Calculated properties

compound & space group & system & theory & remark & result & measured \\
\hline
chalcopyrite AgAlSe$_{2}$ & I-42d & aluminum-site cobalt, with 6.25% cobalt & DFT-HSE06 & doubtful & computed largest energy gap near the Fermi level 1.396 eV & undoped AgAlSe2 (chalcopyrite, I-42d): band gap 2.55 eV \\
orthorhombic Ge$_{9}$Si$_{7}$ & Pmm2 & - & DFT-HSE06 & - & computed largest energy gap near the Fermi level 0.943 eV; computed gap between the highest occupied and lowest unoccupied levels 0.943 eV & - \\
trigonal K$_{3}$Ta$_{2}$FeO$_{9}$ & P-3m1 & - & PBEsol0 & - & computed largest energy gap near the Fermi level 2.063 eV; computed gap between the highest occupied and lowest unoccupied levels 2.063 eV; maximum spin magnetic moment on a single atom 2.749 μ_B & - \\
tetragonal Sc$_{2}$GaAl$_{3}$N$_{6}$ & P4mm & aluminum-site cobalt (site 3 of 3), substituted fraction x = 1/12 & DFT-PBEsol & - & computed largest energy gap near the Fermi level 0.639 eV; computed gap between the highest occupied and lowest unoccupied levels 0.639 eV & - \\
MoOCl3 & C2 & P substituting for O, 1 in 6 & DFT-r2SCAN & - & computed largest energy gap near the Fermi level 0.865 eV; computed gap between the highest occupied and lowest unoccupied levels 0.865 eV & - \\
tetragonal Sc$_{5}$In$_{3}$N$_{8}$ & P4mm & - & r2SCAN50 & - & computed largest energy gap near the Fermi level 3.907 eV; computed gap between the highest occupied and lowest unoccupied levels 3.907 eV & - \\
tetragonal Cu$_{2}$InGaTe$_{4}$ & I-42m & indium-site aluminum, substituted fraction x = 1/4 & DFT-HSE06 & - & computed largest energy gap near the Fermi level 0.804 eV; computed gap between the highest occupied and lowest unoccupied levels 0.804 eV & Cu2InGaTe4 (alloy, I-42d): band gap 1.27 eV (film, optical absorption) \\
monoclinic VB$_{2}$F$_{8}$ & C2/m & neutral fluorine vacancy (site 1 of 3), supercell of 33 atoms & rVV10 & - & computed largest energy gap near the Fermi level 0.728 eV; computed gap between the highest occupied and lowest unoccupied levels 0.728 eV & - \\
BiTaO4 & P-1 & - & GW (G0W0 from r2SCAN) & - & computed largest energy gap near the Fermi level 4.324 eV; computed gap between the highest occupied and lowest unoccupied levels 4.324 eV & band gap 2.77 eV (powder, UV-visible diffuse reflectance) \\
rhombohedral Sc$_{2}$GaAl$_{2}$N$_{5}$ & R-3m & gallium-site indium, substituted fraction x = 1/4 & GW (G0W0 from r2SCAN) & - & computed largest energy gap near the Fermi level 2.569 eV; computed gap between the highest occupied and lowest unoccupied levels 2.569 eV & - \\
orthorhombic CdZnSSe & Pmm2 & zinc-site gallium (site 2 of 3), substituted fraction x = 1/6 & DFT (LDA) & - & computed largest energy gap near the Fermi level 0.517 eV; computed gap between the highest occupied and lowest unoccupied levels 0.000 eV & Cd0.5Zn0.5S0.5Se0.5 (wurtzite, P63mc): band gap 2.45 eV (film, 300 K, optical transmission) \\
rhombohedral AgNCO & R-3 & silver-site indium, substituted fraction x = 1/6 & DFT-PBEsol & - & computed largest energy gap near the Fermi level 2.315 eV; computed gap between the highest occupied and lowest unoccupied levels 2.315 eV & - \\
monoclinic KGeH$_{3}$ & P2$_{1}$/m & germanium-site antimony, substituted fraction x = 1/6 & DFT-HSE06 & - & computed largest energy gap near the Fermi level 1.676 eV; computed gap between the highest occupied and lowest unoccupied levels 0.846 eV; maximum spin magnetic moment on a single atom 0.198 μ_B & - \\
tavorite LiFeSO$_{4}$F & - & sulfur-site vanadium, substituted fraction x = 1/4 & DFT-HSE06 & doubtful & computed largest energy gap near the Fermi level 1.838 eV & - \\
rhombohedral K$_{2}$PbHgCl$_{6}$ & R3 & potassium-site rubidium (site 2 of 2), substituted fraction x = 1/6 & DFT-HSE06 & - & computed largest energy gap near the Fermi level 2.774 eV; computed gap between the highest occupied and lowest unoccupied levels 2.774 eV & - \\
monoclinic VTaO$_{4}$ & P2/c & neutral vanadium antisite on the tantalum site, supercell of 24 atoms & HISS & doubtful & computed largest energy gap near the Fermi level 2.353 eV & - \\
monoclinic ScAlTa$_{2}$O$_{8}$ & P2/m & neutral oxygen vacancy (next to 1 Al and 2 Ta), supercell of 24 atoms & DFT-r2SCAN & - & computed largest energy gap near the Fermi level 2.236 eV; computed gap between the highest occupied and lowest unoccupied levels 0.418 eV & - \\
tetragonal InGaPAs & P-4m2 & phosphorus-site antimony (next to 4 In), substituted fraction x = 1/8 & DD-RSH-CAM & - & computed largest energy gap near the Fermi level 1.030 eV; computed gap between the highest occupied and lowest unoccupied levels 1.030 eV & - \\
kesterite-type Ag$_{2}$ZnGeSe$_{4}$ & - & germanium-site tin, substituted fraction x = 1/5 & LC-ωPBE & - & computed largest energy gap near the Fermi level 6.098 eV; computed gap between the highest occupied and lowest unoccupied levels 6.098 eV & - \\
CaHI & - & Sr substituting for Ca in a sheet, 25% Sr & DFT-HSE06 & - & computed largest energy gap near the Fermi level 4.771 eV; computed gap between the highest occupied and lowest unoccupied levels 4.771 eV & - \\
tetragonal Y$_{6}$ZnGeN$_{8}$ & P-42m & germanium-site silicon, substituted fraction x = 1/4 & DFT-HSE06 & - & computed largest energy gap near the Fermi level 1.545 eV; computed gap between the highest occupied and lowest unoccupied levels 1.545 eV & - \\
tetragonal Sr$_{8}$AuAs$_{5}$ & I-4 & neutral strontium vacancy (site 1 of 2), supercell of 28 atoms & DFT-HSE06 & - & computed largest energy gap near the Fermi level 0.766 eV; computed gap between the highest occupied and lowest unoccupied levels 0.221 eV; total spin moment per cell 2 μ_B; maximum spin magnetic moment on a single atom 0.484 μ_B & - \\
tetragonal WO3 & P4/ncc & Ti substituting for W, 1 in 8 & DFT-HSE06 & - & computed largest energy gap near the Fermi level 1.224 eV; computed gap between the highest occupied and lowest unoccupied levels 0.000 eV & WO3 (P21/c): band gap 2.7 eV (n-type) \\
hexagonal AgAlO$_{2}$ & P6$_{3}$/mmc & silver-site gold, substituted fraction x = 1/8 & DFT-r2SCAN & - & computed largest energy gap near the Fermi level 1.565 eV; computed gap between the highest occupied and lowest unoccupied levels 1.565 eV & undoped AgAlO2 (β, cristobalite type): band gap 2.95 eV \\